First-principles data

compound & symmetry & case & method & remark & result & lab value \\
\hline
Pb4SnS3Se2 & I4mm, no. 107 & - & DFT (LDA) & - & softest optical mode frequency at q = 0 (negative if unstable) 25.64 cm⁻¹ & - \\
CuAl3P2Se2 & P-4m2, no. 115 & (001) in-plane biaxial strain of +2% & DFT-r2SCAN & - & softest optical mode frequency at q = 0 (negative if unstable) 65.59 cm⁻¹ & - \\
CsCdSb & P63/mmc & - & PBEsol+D3(BJ) & - & softest optical mode frequency at q = 0 (negative if unstable) 30.58 cm⁻¹ & - \\
Ta2O5 & Cmmm, no. 65 & - & DFT-r2SCAN & - & softest optical mode frequency at q = 0 (negative if unstable) -33.53 cm⁻¹ & - \\
B11 TiAg & - & shear strain of +1.2% between the [100] and [001] directions & DFT-r2SCAN & - & softest optical mode frequency at q = 0 (negative if unstable) 91.81 cm⁻¹ & - \\
AlGaSb2O8 & P2, no. 3 & (001) in-plane biaxial strain of -1% & DFT-PBEsol & - & softest optical mode frequency at q = 0 (negative if unstable) 168.5 cm⁻¹; mean electronic dielectric constant ε∞ 4.423; long-wavelength index of refraction (isotropic average) 2.103 & - \\
YPdGa2Al4 & P4/mmm, no. 123 & - & DFT-PBEsol & - & softest optical mode frequency at q = 0 (negative if unstable) 53.94 cm⁻¹; phonon contribution to the basal-plane electrical resistivity at room temperature 17.31 uOhm cm; c-axis ρe-ph at room temperature 38.00 uOhm cm; λep 0.385; electronic mean free path at room temperature 12.28 nm & - \\
SnPbGe2 & Pmc2_1, no. 26 & (001) biaxial strain, ε∥ = +1.6%, ε⊥ = 0 & PET-OMAD-S (machine-learned potential) & - & softest optical mode frequency at q = 0 (negative if unstable) 24.60 cm⁻¹ & - \\
CaHfSb2 & R3m, no. 160 & lattice parameters set to CaTiSb2 values & MACE-MPA-0 (machine-learned potential) & - & softest optical mode frequency at q = 0 (negative if unstable) 111.7 cm⁻¹ & - \\
CaLaNi2Si4 & Amm2, no. 38 & - & SevenNet-l3i5 (machine-learned potential) & - & softest optical mode frequency at q = 0 (negative if unstable) 77.86 cm⁻¹ & - \\
NaCaLuH6 & P-6, no. 174 & under 5 GPa pressure & DFT-PBEsol & - & softest optical mode frequency at q = 0 (negative if unstable) 73.21 cm⁻¹ & - \\
YFeB2O6 & R-3, no. 148 & - & HISS & not the ground state & softest optical mode frequency at q = 0 (negative if unstable) 153.9 cm⁻¹ & - \\
BaSrNb2O6 & Fm-3m, no. 225 & under 10 GPa pressure & DFT-r2SCAN & - & softest optical mode frequency at q = 0 (negative if unstable) 63.55 cm⁻¹ & - \\
InGaAl3N5 & R3m & -1.5% biaxial strain in the (0001) plane & DFT-PBEsol & - & softest optical mode frequency at q = 0 (negative if unstable) 72.77 cm⁻¹; lattice thermal conductivity at room temperature, averaged over x, y and z 84.85 W/m·K; κL perpendicular to c at room temperature 111.7 W/m·K; directionally averaged lattice thermal conductivity at room temperature without isotope scattering 87.43 W/m·K & - \\
CdGa2O4 & Fd-3m & on the lattice of CdIn2O4 & DFT-PBEsol & - & softest optical mode frequency at q = 0 (negative if unstable) 83.94 cm⁻¹; double refraction (ne − no) 0.000 & - \\
B2Cl3I3 & P-6 & at 1 GPa & rVV10 & - & softest optical mode frequency at q = 0 (negative if unstable) 41.48 cm⁻¹ & - \\
PdCu4Sb & F-43m, no. 216 & under 8 GPa pressure & MACE-MPA-0 (machine-learned potential) & - & softest optical mode frequency at q = 0 (negative if unstable) 60.09 cm⁻¹ & - \\
SnGeSe4 & C2/m, no. 12 & (100) in-plane biaxial strain of -1.5% & BEEF-vdW & - & softest optical mode frequency at q = 0 (negative if unstable) 68.35 cm⁻¹ & - \\
AgNi2Ga & P4/mmm, no. 123 & - & DFT-PBEsol & - & softest optical mode frequency at q = 0 (negative if unstable) 117.9 cm⁻¹ & - \\
δ′-Ti2N & I4_1/amd, no. 141 & - & SevenNet-0 (machine-learned potential) & - & softest optical mode frequency at q = 0 (negative if unstable) 178.0 cm⁻¹ & - \\
TlHF2 & R-3m, no. 166 & - & PET-MAD-S 1.6 (machine-learned potential) & - & softest optical mode frequency at q = 0 (negative if unstable) 65.79 cm⁻¹ & - \\
CrB-type TaB & - & - & PET-OMAD-S (machine-learned potential) & - & softest optical mode frequency at q = 0 (negative if unstable) 161.9 cm⁻¹ & - \\
MgZrIrIn & F-43m, no. 216 & (001) in-plane biaxial strain of +3% & DFT-r2SCAN & - & softest optical mode frequency at q = 0 (negative if unstable) 119.4 cm⁻¹ & - \\
Zr2CuGe & P4/mmm, no. 123 & - & DFT-PBEsol & - & softest optical mode frequency at q = 0 (negative if unstable) 64.15 cm⁻¹ & - \\
cubic SrF2 & Fm-3m & +3% shear strain between [001] and [110] & DFT-r2SCAN & - & softest optical mode frequency at q = 0 (negative if unstable) 215.3 cm⁻¹; lattice thermal conductivity at room temperature, averaged over x, y and z 10.04 W/m·K; directionally averaged lattice thermal conductivity at room temperature without isotope scattering 10.05 W/m·K & unstrained SrF2 (Fm-3m): thermal conductivity 8 W/(m K) (295 K) \\
BaScAu2Ga2 & P-3m1 & - & DFT-r2SCAN & - & softest optical mode frequency at q = 0 (negative if unstable) 58.37 cm⁻¹ & - \\
ScGa4AlAs6 & P3m1, no. 156 & - & PET-OMAD-S (machine-learned potential) & - & softest optical mode frequency at q = 0 (negative if unstable) 15.24 cm⁻¹ & - \\
La2PtCuC & P4/mmm & - & SevenNet-0 (machine-learned potential) & - & softest optical mode frequency at q = 0 (negative if unstable) -111.8 cm⁻¹ & - \\
CsRbSn2O3 & R-3m, no. 166 & under 1.5 GPa pressure & DFT-PBEsol & - & softest optical mode frequency at q = 0 (negative if unstable) 51.19 cm⁻¹ & - \\
HfWTi2Si4 & Pm, no. 6 & - & DFT-PBEsol & - & softest optical mode frequency at q = 0 (negative if unstable) 113.7 cm⁻¹ & - \\
HfSnS3Se & Cm, no. 8 & - & rVV10 & doubtful: it relaxed to a cell whose proportions differ from the given one's by over 8% & softest optical mode frequency at q = 0 (negative if unstable) 21.92 cm⁻¹ & - \\
L10 NiFe & - & - & DFT (LDA) & - & softest optical mode frequency at q = 0 (negative if unstable) 213.6 cm⁻¹ & - \\